Calculated properties

| formula | symmetry | case | method | remark | result | lab value |
|---|---|---|---|---|---|---|
| B7AlN4P4 | P3m1 | - | r2SCAN-L | - | E_form -0.44 eV/atom | - |
| Zr₂C | R3̄m | - | TPSS | - | DOS near EF (about ±0.2 eV) 0.546 states/eV per atom; avg. Fermi velocity vF 3.837 10⁵ m/s | - |
| Sc3NiCu2 | Cmmm | at 4 GPa | GGA-PBEsol | - | DOS near EF (about ±0.2 eV) 0.674 states/eV per atom | - |
| Hf₂TiRh₃Ni₂B | Amm2 | - | GGA-PBEsol | - | bulk modulus K 221 GPa | - |
| Ba₂IrNiO₆ | Fm3̄m | - | HISS | - | largest single-site spin moment (m_max) 1.806 Bohr magnetons | - |
| V₂MoO₈ | Cm | - | LDA | doubtful: it includes the strain energy of another functional's geometry | E_form -2.44 eV/atom | - |
| Sn4SiGe3 | Cm | +1% uniaxial strain along [001] | r2SCAN+rVV10 | - | calculated band gap 0.00 eV | - |
| Y4Hf3ZrPb4 | C2/m | on the lattice of Y4Hf3ZrSb4 | optB88-vdW | - | calculated band gap 0.00 eV | - |
| MgZnS₂ | Cm | - | r²SCAN | - | calculated band gap 3.30 eV | - |
| Sn₂F₃Cl | Cmcm | - | r²SCAN | - | E_form -2.08 eV/atom | - |
| MoTaN | P4/nmm | - | PBEsol+DMFT | - | highest long-lived on-site d-electron moment in the paramagnetic (PM) phase 0.134 Bohr magnetons; maximum equal-time d-shell moment 1.644 Bohr magnetons; mass enhancement factor 1.103 | - |
| BaSrH₃I | C2/m | - | HSE | - | calculated Eg (direct) 3.126 eV | - |
| RbMgH₂F | P4/mmm | +2.25% [110] uniaxial strain, lateral dimensions fixed | r²SCAN | without LO-TO splitting | highest Γ-point phonon frequency 1049 cm-1 | - |
| ZrTiTa₄Mo₆ | C2/m | at 2.5 gigapascals | LDA | - | DOS near EF (about ±0.4 eV) 1.000 states/eV per atom | - |
| TaNi3 | Pm-3n | - | MS1 | - | average volume per atom 12.1 Å3/atom | TaNi3 (Pmmn): volume = 12.22 Å³/atom (diffraction) |
| Ag4Al3 | Immm | +2% biaxial strain in the (001) plane | GGA-PBEsol | - | DOS near EF (about ±0.2 eV) 0.291 states/eV per atom; E_strain 5.929 meV atom⁻¹; average in-plane stress (tensile positive) 2.932 GPa | - |
| HfZrMo₂Si₂ | I4mm | - | r²SCAN | - | DOS near EF (about ±0.2 eV) 0.484 states/eV per atom | - |
| B₇P₂As₃Sb₂ | R3m | +2.4% equibiaxial strain in (112̄0) | LDA | - | calculated band gap 0.24 eV | - |
| KBeSb | P6₃/mmc | - | PET-OMat-S (machine-learned potential) | - | bulk modulus K 32 GPa | - |
| LaAuSe2 | Pnnm | -4.5% biaxial strain in the (010) plane | HSE | - | longest center-to-vertex distance in the La coordination polyhedron 3.073 Å; εzz (z normal to the (010) plane) 5.900 % | - |
| TiSnS₃Se | Pm | at 4 gigapascals | HSE06+D3(BJ) | - | average volume per atom 19.2 Å3/atom | - |
| Ba₂ScHfO₆ | Fm3̄m | - | GGA-PBEsol | - | E_form -3.22 eV/atom | - |
| Fr₄Na₄TeSe₃ | I4mm | - | TASK | - | orientationally averaged effective hole mass (harmonic average) 1.305 m0 | - |
| KLuO₂ | P6₃/mmc | under +6.75% shear between [11̄00] and [112̄0] | MS2 | - | calculated band gap 3.72 eV | - |
| Zr₂Co₂Ag | Immm | -0.75% equibiaxial strain in (001) | HSE | doubtful: it relaxed to a cell whose proportions differ from the given one's by over 8% | calculated band gap 0.00 eV | - |
| monoclinic Ga₂O₃ | - | +2.4% equibiaxial strain in (100) | r2SCAN+D4 | - | static k value 11.7 | unstrained Ga2O3 (C2/m): static permittivity = 10 (approximate) |
| CaNbSbO₆ | Cm | - | MACE-MPA-0+D3(BJ) (machine-learned potential) | - | lowest optical phonon frequency at Γ (imaginary shown as negative) 122.9 cm-1 | - |
| chalcopyrite CuAlS₂ | - | +3% [001] uniaxial strain | r2SCAN+D3(BJ) | - | average volume per atom 18.2 Å3/atom | unstrained CuAlS2 (I-42d): volume = 18.57 Å³/atom (diffraction) |
| ScMo₂Si₂ | P4/mbm | - | GGA-PBEsol | - | average volume per atom 15.0 Å3/atom | - |
| B1 CrC | - | -1.6% equibiaxial strain in (110) | GGA-PBEsol | - | lowest optical phonon frequency at Γ (imaginary shown as negative) 472.4 cm-1 | - |
| Al₄NP₃ | P4̄m2 | - | GW (G0W0 from r2SCAN) | - | calculated Eg (direct) 2.093 eV | - |
| K₂Sn₂PSb | P3m1 | - | MS2 | doubtful: the gap is so narrow that the bands may be inverted | electron band mass 0.14 m0 | - |